Sc4InN5 [C2/m], C substituting for N (next to 6 Sc), 1 in 15 by MACE-MPA-0 (machine-learned potential) -> substitutional energy 3.28 eV
anduoite (RuAs2), (1 0 0) facet, d_slab = 8.1 Å by DFT (PBE) -> theoretical band gap 0.00 eV [experimental value: bulk RuAs2 (Pnnm): band gap = 0.69 eV (powder, temperature-dependent resistivity)]
PbBi [P4/mmm], (110) surface, 5.0 Å film by DFT (PBE) -> work function φ 3.50 eV
TaMo2TiS8 [Pmm2], neutral S vacancy (next to 2 Mo and 1 Ti), 24-atom supercell by DFT-LDA -> near-Fermi-level density of states (DOS, window half-width ≈ 0.4 eV) 0.441 states/eV per atom
Ga2NP(11-20) surface [R3m], d_slab = 5.3 Å by DFT (PBE) -> E_vac − E_VBM 5.19 eV
ZrHf3C2Si2 [Pm] by MACE-MPA-0 (machine-learned potential) -> B0 157 GPa
HfVMo2 [P2/m] by RPBE -> near-Fermi-level density of states (DOS, window half-width ≈ 0.4 eV) 1.020 states/eV per atom
WMoS4 [P-6m2], neutral W vacancy, 24-atom simulation cell, with respect to the elemental phases by DFT (PBE) (remark: doubtful: it includes the strain energy of another functional's geometry) -> formation enthalpy 6.21 eV
PbTiS2Se2 [P3m1], Nb substituting for Pb, on 1 of 4 sublattice sites by DFT-LDA (remark: doubtful: it includes the strain energy of another functional's geometry) -> substitutional energy -3.45 eV
GeSb2Se4(10-11) surface [R-3m], d_slab = 10.6 Å by DFT-LDA -> work function φ 5.18 eV
Li2Ba2CS(11-20) surface [P-6m2], d_slab = 8.3 Å by PBE0@PBE -> theoretical band gap 1.00 eV
Zn2SrBaO2S2 [Amm2] by r2SCAN+D3(BJ) -> cell volume per atom 18.2 A^3/atom
Zr2HfCN2 [P3m1] by DFT (PBE) -> length of lattice vector a 3.269 angstrom, cell length c 7.987 angstrom
ScAlIn2O6 [Cm] by MACE-MPA-0 (machine-learned potential) (remark: doubtful: this method may have relaxed the cell to another structure than the given one) -> E_form -2.45 eV/atom
AgMo [P21/m] by PET-OMat-S (machine-learned potential) -> E_form 0.40 eV/atom
ZrHfTi2N4 [C2/m] by DFT (PBEsol) -> mass density 8.352 g cm⁻³, average nearest-neighbor distance 2.161 angstrom, length of lattice vector a 10.21 angstrom, lattice constant b 3.102 angstrom, cell length c 5.378 angstrom, conventional unit-cell parameter β 100.1 deg
InSc2N3 [P-3m1], neutral In vacancy, 48-atom supercell by DFT (PBEsol) (remark: doubtful) -> net spin magnetic moment per cell 1.083 Bohr magnetons
ZnCdIn4S8 [F-43m] by revTPSS -> electron effective mass m* 0.13 mₑ
ZnSiSb2 [R3m], Sn substituting for Si, on 1 of 13 sublattice sites by AM05 -> near-Fermi-level density of states (DOS, window half-width ≈ 0.4 eV) 0.218 states/eV per atom
WMo2AlN4 [Cm], (010) surface, 4.6 Å film by PET-OMat-S (machine-learned potential) -> surface energy 1.22 J/m2
YLuO3 [P3m1], Zr substituting for Lu, biaxial ε∥ = +1% on (0001), doping level 1/6 by HSEsol (remark: doubtful: the k-mesh, or the interpolation on it, may be too coarse) -> net spin magnetic moment per cell 0.000 Bohr magnetons, largest local magnetic moment (spin contribution) 0.000 Bohr magnetons
Sc4AlInN6 [C2/m] by DFT-LDA -> hole conductivity effective mass (directional harmonic mean) 0.489 mₑ
WMoO6 [P4/mmm], vanadium substituting for W, on 1 of 4 sublattice sites by PBE+SOC -> theoretical energy gap between occupied and unoccupied states 0.000 eV
andalusite (Al2SiO5), Ga substituting for Al (6-fold site), on 1 of 8 sublattice sites by r2SCAN meta-GGA -> length of lattice vector a 7.799 angstrom, lattice constant b 7.918 angstrom, cell length c 5.593 angstrom, average distance from the dopant site to its 6 nearest neighbors 1.997 angstrom, change in average atomic volume 1.156 %
In5P4As [Cm] by r2SCAN meta-GGA -> length of lattice vector a 7.279 angstrom, lattice constant b 4.204 angstrom, cell length c 17.32 angstrom
MoTaS4 [P-6m2], Ga substituting for Mo, on 1 of 4 sublattice sites by optB88-vdW (remark: doubtful: it includes the strain energy of another functional's geometry) -> substitutional energy 4.18 eV
CuCs2F6 [Fm-3m], neutral N in an interstitial position, 36-atom simulation cell, with respect to the elemental phases by SCAN (remark: doubtful: it includes the strain energy of another functional's geometry) -> formation enthalpy 0.87 eV
InAlSr6N6 [P-6] by DFT (PBEsol) -> E_form -0.72 eV/atom
orthorhombic PdSe2 [Pbca], neutral Li in an interstitial position, supercell size: 24 atoms, chemical potential limit: Se-rich by r2SCAN meta-GGA (remark: doubtful: it includes the strain energy of another functional's geometry) -> formation enthalpy -0.51 eV
SiO2, film with its surfaces parallel to the (0001) planes, around 9 Å in thickness by PBE0@PBE -> E_vac − E_VBM 10.18 eV
titanite (TiCaSiO5) [C2/c], neutral Ti-on-Si antisite defect, 32-atom supercell by DFT (PBEsol) -> theoretical widest gap in the density of states around EF 3.179 eV, theoretical energy gap between occupied and unoccupied states 3.179 eV
Fe2B(1 0 1) surface [I4/mcm], d_slab = 4.7 Å by DFT-LDA -> work function φ 4.85 eV [experimental value: Fe2B (I4/mcm): work function = 3.3 eV]